crystal & space group & case & functional & calculated band gap [eV] & experiment \\
\hline
ZrTi2MoSi8 & C222 & - & RPBE & 0.0 & - \\
WRuIr2O8 & Pmmm & - & TPSS & 0.0 & - \\
InAuCl$_{4}$ & C2/m & under 0.5 GPa pressure & GW (G₀W₀@PBE) & 2.4 & - \\
N-phase sodium metaniobate & - & uniaxial strain ε = -0.75% along [0001] & HSE06@PBE & 4.7 & unstrained NaNbO3 (Pbcm): band gap = 3.48 eV \\
Zn$_{4}$S$_{3}$Se & P3m1 & - & HSE06 & 2.8 & - \\
Cd$_{2}$SSe & P4/mmm & - & HSE06 & 0.5 & - \\
HfS$_{2}$ (hafnium(IV) sulfide) & - & 2D sheet & PBE & 1.3 & - \\
MgCo2O4 & Pmmn & -3.6% biaxial strain in the (100) plane & r2SCANh & 2.8 & - \\
ZrTaCN & P3m1 & uniaxial strain ε = -2.4% along [1$\bar{1}$00] & WC & 0.0 & - \\
Ag$_{3}$Ni$_{2}$Sr & P6/mmm & - & PBEsol & 0.0 & - \\
SiS$_{2}$ (silicon(IV) sulfide) & P6$_{3}$/mmc & - & optB88-vdW & 0.0 & - \\
wurtzite GaP & P63mc & - & PBEsol & 1.3 & GaP (P63mc): band gap = 2.19 eV (nanostructure, film, 10 K, photoluminescence excitation) \\
SnCoH$_{3}$ & Cmcm & uniaxial strain ε = +3% along [001] & LDA & 0.0 & - \\
Al$_{2}$GaInN$_{4}$ & Pm & ε$_{biax}$ = -1.2% in the (010) plane & PBEsol & 1.8 & - \\
AlGa$_{3}$In$_{4}$N$_{8}$ & P3m1 & ε$_{biax}$ = -1% in the (11$\bar{2}$0) plane & PBEsol & 0.0 & - \\
thortveitite-type magnesium diarsenate & - & - & GW (G₀W₀@PBE) & 5.9 & - \\